According to transition-state theory on r2SCAN+rVV10, MoO2Cl2 adsorbed on a full inhibitor layer of (dimethylamino)trimethylsilane (bound by SiMe3(NMe2) + H* → SiC3H9* + C2H7N; 3.4 per nm²) on Si(100)-(2×1):OH,H (one pair per dimer, OH confined to one side of the dimer row) (1.18 nm² cell, gas at 10 Pa) (remark: not checked against measurements; with estimated vibrations) has a lg θeq for molecular adsorption at 400 °C, with no reactions considered of -10.9.

At the optB88-vdW//rev-vdW-DF2 level, the (201) surface of cobalt monosilicide (space group P2₁3) (outer planes as cut: Si/Si/Si/Co at depths of 0.0/0.4/0.6/0.8 Å) (remark: not checked against measurements) shows a specific surface energy (at mid-range chemical potentials) of 2.0 J/m².

According to r2SCAN + T-matrix and Boltzmann transport, Hf replacing Ge (Hf_{Ge}) in zinc-blende Ge₀.₅Si₀.₅ (ordered model, neutral, Hf relaxed off the site, 1e20 defects/cm³) (remark: this method missed its lab check; the real, disordered material conducts heat much less well) has a mean inverse phonon lifetime at 0.5 THz from defect-induced force-constant changes alone of 0.060 ns⁻¹, a mean inverse phonon lifetime at 1 THz from defect-induced force-constant changes alone of 1.2 ns⁻¹, a mean inverse phonon lifetime at 1.5 THz from defect-induced force-constant changes alone of 12 ns⁻¹, a mean inverse phonon lifetime at 2 THz from defect-induced force-constant changes alone of 95 ns⁻¹, a mean inverse phonon lifetime at 3 THz from defect-induced force-constant changes alone of 99 ns⁻¹ and a mean inverse phonon lifetime at 4 THz from defect-induced force-constant changes alone of 64 ns⁻¹.

At the HSE06 on r2SCAN+rVV10 geometries level, layered hexagonal phase of AlN with a boron cation fraction of 8.33%, constrained to stay flat (clamped to the wurtzite phase's (0001) plane at -3% biaxial strain, one quasi-random Al44B4N48 cell) (remark: not checked against measurements) shows a relative energy with respect to the wurtzite film of 582.1 meV per formula unit.

According to a mean-field microkinetic model on optB88-vdW//rev-vdW-DF2 (worse than guessing on published processes), thermal ALD of Mo on Mo(321) from Mo(C6H6)2, then O3 (doses: 10 Pa for 2 s then 100 Pa for 10 s, with 5 s purges) (remark: this model missed its lab check; every site acts as a step edge in the model; the precursor already loosens a ligand as it lands; the model has no sink for the precursor's carbon, so any that stays limits growth; saturation is unsure, as dense layers rebuild the surface; self-limited growth) has a net growth per cycle (GPC) of Mo at 400 °C of 3.2 atoms/nm².

According to transition-state theory on optB88-vdW//r2SCAN+rVV10, H2 adsorbed on amorphous Al₂O₃ surface of 7.2 OH/nm² carrying the O-MoOCl₃* product of the MoOCl₄ step O-H* + MoOCl₄ → O-MoOCl₃* + HCl (1.11 nm² cell, gas at 10 Pa) (remark: not checked against measurements; one patch of a glass that a learned potential made; the slab has a lower form) has a lg θeq for molecular adsorption at 250 °C, with no reactions considered of -8.1.

At the r2SCAN+rVV10 level, siloxane-bridged α-quartz SiO₂(0001) with 0.7 HBr/nm² adsorbed on the bare surface (1.44 nm² cell) (remark: a rebuilt layer, which a real surface needn't reach; from a provisional projection) shows a mean ICOHP of the intact Si–O back bonds before modification, for surface Si bonded to 1 Br of the added atoms of -9.12 eV and a mean ICOHP per intact Si–O back bond in the modified surface, surface Si carrying 1 added Br of -8.74 eV.

According to r²SCAN, an O atom (of a hydroxyl; neighbours Ga at 1.96 Å (which has 5 O), In at 2.26 Å (6 O); H at 0.993 Å; 0.99 Å from the defect) at interstitial H (charge -1; as a hydroxyl; nearest metals Ga at 2.6 Å, In at 2.7 Å, In at 2.8 Å, In at 2.9 Å and Zn at 2.9 Å) in amorphous In-Ga-Zn oxide (In:Ga:Zn = 1:4:1) (remark: not checked against measurements; a learned potential made the glass; metals trap two of the electrons, and in HSE06 such forms are almost never as stable as charge +1; includes a lasting rearrangement of the glass; without the cell's charged background, about 0.2 eV higher per unit of positive charge; with the core hole its sign may differ) has an O 1s binding energy shift in the initial-state approximation, relative to the O mean in the pristine film of -0.39 eV and a ΔEB(O 1s, initial state) with respect to the same site in the defect-free cell of 0.55 eV.

At the PBE0-D3(BJ) level, the gas-phase reaction Sn(dmamp)2 + H2O → Sn(OH)(dmamp) + Hdmamp (dmamp: 1-dimethylamino-2-methyl-2-propoxo) (remark: not checked against measurements) shows a molar enthalpy of reaction, Δ_rH_m, at 298 K of 33.0 kJ/mol and an entropy of reaction, ΔS_rxn (T = 298 K, P = 1 bar) of 57 J/(mol K).

At the ωB97M-V//PBE0-D3(BJ) level, the gas-phase reaction Mg(iBu)Cl → MgCl + iBu (remark: not checked against measurements) shows a bond-breaking enthalpy at 298 K of 259.2 kJ/mol, a Gibbs free energy of reaction at 298 K and 1 bar of 210 kJ/mol, a Gibbs free energy of reaction at 500 K and 1 bar of 175 kJ/mol and a Gibbs free energy of reaction at 700 K and 1 bar of 140 kJ/mol.

At the HSE06 on r2SCAN+rVV10 geometries level, single-layer ZrS₂ capped with an oppositely oriented PtSe₂ monolayer in the AbC AcB arrangement (sites lettered from the bottom, anions in capitals, strained to a common lattice) (remark: not checked against measurements) shows a VB edge position at Γ relative to E_vac on the upper side of -6.083 eV, a layer 1 contribution to the VBM (layers counted from the bottom) of 0.00 %, a layer 2 contribution to the VBM (layers counted from the bottom) of 100 %, a conduction band minimum at M relative to the top vacuum level of -5.113 eV, a layer-projected weight of the conduction band minimum (CBM) on layer 1 from the bottom of 99 % and a layer-projected weight of the conduction band minimum (CBM) on layer 2 from the bottom of 1 %.

At the r²SCAN level, CuHfSiAs (space group P4/nmm) shows a unit-cell parameter a of 3.622 Å and a c of 9.671 Å. Measurements on it find a = 3.634, c = 9.601 Å.

According to PBE0-D3(BJ), the gas-phase reaction W(NtBu)2(NEt2)2 → W(NtBu)2(NEt2) + NEt2 has a d(W-N) to the leaving ligand in the reactant of 1.958 Å, a Wiberg-Mayer bond order to the leaving group (total) of 0.91, a relaxed force constant of the cleaved bond, before cleavage of 376 N/m, a Bader charge of the leaving ligand in the reactant of -0.48 e and a vertical bond dissociation energy, electronic energy only of 390 kJ/mol.

According to scalar-relativistic MP2, an isolated neutral Co–Cs atom pair (lowest electronic state found, relative to the separate atoms) (remark: not checked against measurements) has a pair interaction energy at an interatomic distance of 0.45 Å of 3042.0 eV, a pair interaction energy at an interatomic distance of 0.5 Å of 2168.3 eV, a pair interaction energy at an interatomic distance of 0.6 Å of 1175.1 eV, a pair interaction energy at an interatomic distance of 0.7 Å of 690.1 eV, a pair interaction energy at an interatomic distance of 0.8 Å of 416.9 eV and a pair interaction energy at an interatomic distance of 0.9 Å of 249.9 eV.

According to PBEsol on HSE06 geometries, Cu replacing Si (Cu_{Si}) in 4H-silicon carbide (4H polytype, charge -2, spin 1/2, on the hexagonal site of Si, about Cs symmetry, nucleus: Cu with 4 C at 2.01 to 2.05 Å, part of the defect and with the most spin) (remark: transition-metal guests' couplings missed their lab check; much of the isotropic part may be the PAW potential's error; the orbital term is left out, and may be large) has a Fermi contact contribution to the ⁶³Cu hyperfine coupling of -68.7 MHz.

According to ωB97X-D3(BJ), gaseous VEtCl3⁻ (triplet, anion of: trichloro(ethyl)vanadium) has a q_Hirshfeld(V) of 0.24 e, a Hirshfeld (stockholder) charge of the coordinated ethyl group of -0.25 e, a Hirshfeld charge on each Cl atom of -0.33 e, a Hirshfeld ρs(V) of 1.87, a Hirshfeld spin population summed over the atoms of the ethyl ligand of -0.01 and a Hirshfeld atomic spin population of each Cl of 0.05.

At the HISS level, a near-interface N dangling bond with two Si back bonds for Si₃N₄ on polar-oriented GaN (3.4 Å into the amorphous Si3N4 from interface 2, the N face, (000-1), of GaN against Si3N4) (remark: one site in one model; the defect moves or rebonds away from this site; the same calculation in HSE06 missed its lab check) shows an E(+1/0) − EV, with EV of GaN of 1.54 eV.

At the scalar-relativistic r2SCAN level, an isolated pair of neutral N and Pt atoms (lowest electronic state found) shows a HOMO energy at 0.2 Å of -5.26 eV, a HOMO energy at 0.25 Å of -5.23 eV, a HOMO energy at 0.3 Å of -4.84 eV, a HOMO energy at 0.35 Å of -4.51 eV, a HOMO energy at 0.4 Å of -4.40 eV and a HOMO energy at 0.45 Å of -4.56 eV.

According to harmonic transition-state theory on rev-vdW-DF2, the reaction cyclo[CH2CH2CH2CH2CH]* → cyclo[CH2CH2CH2CHCH]* + H* on Si-terminated TaSi2(10-12) (remark: this method missed its lab check on barriers) has a log10 kf(200 °C) in s⁻¹ of 2.9, a log10 kf(300 °C) in s⁻¹ of 4.6, a log10 kf(400 °C) in s⁻¹ of 5.9 and a common logarithm of the rate constant of the back reaction in s⁻¹ per site, at 300 °C and unit coverages of 6.1.

At the HSE06+rVV10 on r2SCAN+rVV10 geometries level, one Mg atom on free-standing graphene with a V1 defect (single C vacancy) (remark: not checked against measurements) shows a barrier to cross the sheet from its landing position of 2.92 eV.

At the PBE0-D3(BJ)/SMD//B3LYP-D4 level, rupture of the silicon–carbon bond of the low-k organosilicate model compound SiF₃-CH₃ by the F⁻ anion in an aqueous medium (3 further explicit waters, etchant at 1 mol/L, associative path) (remark: this method missed its lab check) shows a free energy of activation ΔG_act (25 °C, max. rise from reactants or any prior minimum, even off-path) of 125.4 kJ/mol and a log10 of the per-bond transition state theory rate in s⁻¹ at 25 °C in 1 M etchant of -9.2.

At the PW6B95-D3(BJ)//ωB97X-D3(BJ) level, the reactant complex of the gas-phase oxidative addition Ru(tmm)(CO)2 + CH3CH2I → Ru(C2H5)(tmm)I(CO)2 (singlet; tmm: trimethylenemethane) (remark: not checked against measurements) shows a ΔH_298 with respect to the isolated reactants of -98.0 kJ/mol.

According to CCSD(T)//ωB97X-D3(BJ), the gas-phase dissociation Ti(NMe2) → Ti + NMe2 (remark: not checked against measurements; a ground state's spin is unsure) has a bond dissociation energy at 0 K of 2.82 eV.

At the r2SCAN+rVV10 level, the 180° domain wall on (010) in polar orthorhombic (Pca21) HfO2 (with the tetragonal pattern reversed and the polar layers shifted by half a cell, strained across the polar axis by 0% along a and +3% along b) (remark: not checked against measurements; the cell's two walls differ) shows a γDW of 390.9 mJ/m², an energy barrier for collective wall migration by one step (O remains in its cation tetrahedron) of 362.7 mJ/m² and a critical electric field for barrier-free sideways motion of the whole domain boundary at 0 K, with no O leaving its cation tetrahedron of 21 MV/cm.

According to ωB97M-V//ωB97X-D3(BJ), the gas-phase dissociative ionization e⁻ + Ru(dmbd) → Ru + dmbd⁺ + 2 e⁻ (dmbd: 2,3-dimethylbutadiene) (remark: not checked against measurements; unsure, as CCSD(T) disagrees; an atom's spin-orbit lowering may be too small) has an Eth (thermochemical, 0 K) of 10.74 eV.

According to r2SCAN+rVV10, the ligand transfer F* + AlCl3 → Cl* + AlFCl2, which hands Cl to a top Zn atom (originally bonded to 4 F and 1 O) on fluorinated w-ZnO(10-10) (11.9 F/nm²) (1.34 nm² cell) (remark: this method missed its lab check on barriers; a higher saddle may lie on the way; a lower path may exist; other bonds change too; the surface is metastable, as it has a lower form) has an E_act relative to an intermediate state of 0.56 eV, an apparent activation barrier relative to the separated reactants of -2.01 eV, a reverse activation barrier relative to an intermediate of 1.56 eV and an overall barrier including desorption (largest rise from any state to a later one) of 2.80 eV.

At the transition-state theory on optB88-vdW//r2SCAN+rVV10 level, the reaction O-H* + HfCp2Me2 → O-Hf(C5H5)2Me* + CH4 (HfCp2Me2 = bis(cyclopentadienyl)dimethylhafnium) on TiN(111), with a full layer of O in the places of the next N, and H on one O in three (0.93 nm² cell, gas at 10 Pa) (remark: r2SCAN+rVV10 missed its lab check on sticking probabilities; a higher saddle may lie on the way) shows an Arrhenius activation energy at 250 °C, relative to the adsorbed state of 0.68 eV, a log10 k_fwd (k_fwd in s⁻¹, adsorbed reactant) at 250 °C of 6.4 and a decadic logarithm of the reaction probability per incident molecule at 250 °C of -2.4.

At the optB88-vdW//rev-vdW-DF2 level, the reaction Ru(chd)(CO)* → Ru(CO)* + chd* on Ru(10-11) (chd: 1,3-cyclohexadiene) (remark: the same calculation in rev-vdW-DF2 missed its lab check; close to its periodic image, so may depend on the cell's size; the barrier may be too low, as DFT didn't follow the whole path; DFT didn't follow the whole path) shows a barrier height from the adsorbed reactant to the transition state of 1.26 eV.

According to ωB97X-D3(BJ), gaseous TaMe3 (name: trimethyltantalum) (remark: a ground state's spin is unsure) has a zero-point vibrational energy of 2.746 eV.

According to r2SCAN with semicore states, an In atom (bonded to 6 O at 2.09 to 2.25 Å) in amorphous phase of InGaZnO₄ (3 K/ps quench) (defect-free, quenched sample 1) (remark: such values missed their lab check, which had only other elements; a learned potential made the glass) has a ¹¹⁵In quadrupolar coupling constant C_Q of 202 MHz.

According to rev-vdW-DF2, NO on the 0.25 ML fcc-O (2×2) precovered Ir(111) surface (coverage 0.98 per nm², intact) (remark: not checked against measurements) has an adsorption energy, negative when adsorption is favourable of -2.23 eV.

At the B2GP-PLYP-D3(BJ)//ωB97X-D3(BJ) level, the gas-phase dissociation Ru(CO)2(CNMe) → Ru(CO)2 + CNMe (CNMe: methyl isocyanide) (remark: not checked against measurements) shows a bond dissociation energy at 0 K of 2.02 eV.